- Nb4 Ru5 Ta1(101) (P4/m, #83), 11.2 Å slab: PET-OMAD-S (machine-learned potential) surface formation energy 2.51 J/m^2
- delafossite AgInO2 (R-3m), Re substituting for In, 1 in 7: LDA (remark: doubtful: it includes the strain energy of another functional's geometry) ΔE_sub 2.46 eV
- Mo1 Nb1 S8 W2 (Imm2, #44), Ga-for-W substitution, 1 out of 4: HISS mean density of states in a window of roughly ±0.4 eV centred on EF 0.274 states/eV per atom
- Cd1 Pb3 S1 Se3, ultrathin sheet: r2SCAN (remark: doubtful) E_vac − E_CBM 3.29 eV
- Br1 Cl2 Tl1 (Cm, #8): HSE06+D3 lattice parameter a 6.767 Å, b-axis lattice constant 11.61 Å, unit cell dimension c 6.691 Å, ρ_calc 4.747 g/cm3, average nearest-neighbor distance ⟨dNN⟩ 2.632 Å, lattice parameter β (conventional cell) 109.0 °
- ScZr3Sn2 (P-4m2): r2SCAN mean density of states in a window of roughly ±0.4 eV centred on EF 0.807 states/eV per atom
- La2CoPtGe4 (Amm2), (110) surface, 4.6 Å film: vdW-DF (remark: doubtful: it includes the strain energy of another functional's geometry) surface formation energy 1.11 J/m^2
- SrHgSn (Cmc21): r2SCAN lattice parameter a 4.930 Å, b-axis lattice constant 8.537 Å, unit cell dimension c 8.361 Å
- As1 Ge8 P7 Ru2 (P1, #1), large pair separation: HSE06 lattice parameter a 8.912 Å, b-axis lattice constant 9.473 Å, unit cell dimension c 9.833 Å, minimum As–As separation 4.828 Å
- Sr3In2P4 (Pnnm): HSE06 lattice parameter a 6.940 Å, b-axis lattice constant 16.30 Å, unit cell dimension c 4.294 Å; vs measured: a = 6.828 Å (crystal structure determination, on the paper's own axes)
- F6 Ga1 Pd1 (P-1, #2): HSE06 mean density of states in a window of roughly ±0.4 eV centred on EF 0.318 states/eV per atom
- Mo2 S5 Se3 Sn2 (Cm, #8), P-for-S substitution (next to 3 Sn), 1 out of 15: r2SCAN+rVV10 ΔE_sub 1.55 eV
- cubic BN, Mn-for-B substitution, 1 out of 27: PBEsol+SOC (remark: doubtful: differences from other cells or methods may come from unequal k-meshes, smearings or other settings) largest local magnetic moment (spin contribution) 3.238 μ_B
- zincblende MnTe: r2SCAN isotropic Poisson ratio (VRH) 0.366, longitudinal sound speed in the polycrystalline material 3.566 km s⁻¹, polycrystalline shear wave velocity 1.640 km s⁻¹, Debye temperature ΘD from the average sound velocity 172.4 K; vs measured: MnTe (P63/mmc): Debye temperature 166 K (calorimetric, from heat capacity at 80 to 100 K); MnTe (hexagonal, P63/mmc): longitudinal speed of sound 3.42 km/s (82 K, in 40 kOe magnetic field), transverse speed of sound 1.73 km/s (321 K, in 40 kOe magnetic field)
- WMoC (P-3m1), (10-10) surface, 5.3 Å film: LDA (remark: doubtful: it includes the strain energy of another functional's geometry) surface formation energy 3.57 J/m^2
- Al1 Cd1 La3 S7 (P6_3, #173), neutral vacant S site (site 2 of 3), 24-atom simulation cell, with respect to the elemental phases: HSE06 (remark: doubtful: it includes the strain energy of another functional's geometry) formation energy E_f 2.89 eV